Simulation summary

crystal; space group; system; method; remark; result; experiment
ordered Ba₀.₅Sr₀.₅ZrO₃; P4/mmm; -; PBE; -; formation energy -3.28 eV/atom; -
ordered Ta₀.₆Nb₀.₄C; C2/m; ε_[010] = -1%, uniaxial; PET-OMAD-S (machine-learned potential); -; cell volume per atom 10.9 Å^3/atom; -
ScY2AlN4; P-42m; -; PBE; -; theoretical smallest direct gap 0.899 eV; -
ZrAl; Pm-3m; on the lattice of ZrRh; revTPSS; -; "near-Fermi-level density of states (DOS, window half-width ≈ 0.2 eV) 1.018 states/eV per atom; mean Fermi velocity ⟨vF⟩ 3.575 10⁵ m/s"; -
GeO (germanium monoxide); P4/nmm; external pressure of 1.5 GPa; r2SCAN+rVV10; without LO-TO splitting; maximum zone-center phonon frequency (no LO-TO splitting) 530 cm-1; -
Co1 Ir2 Pt1 Si4; Pm; -; vdW-DF-C09; -; cell volume per atom 13.9 Å^3/atom; -
ScInO3; I4/mcm; -; LDA; -; theoretical smallest direct gap 1.447 eV; -
NiWO₄ (nickel tungstate); P2/c; ε_[100] = -2.4%, uniaxial; PBE; -; cell volume per atom 10.8 Å^3/atom; unstrained NiWO4 (P2/c): volume = 10.65 Å³/atom (diffraction)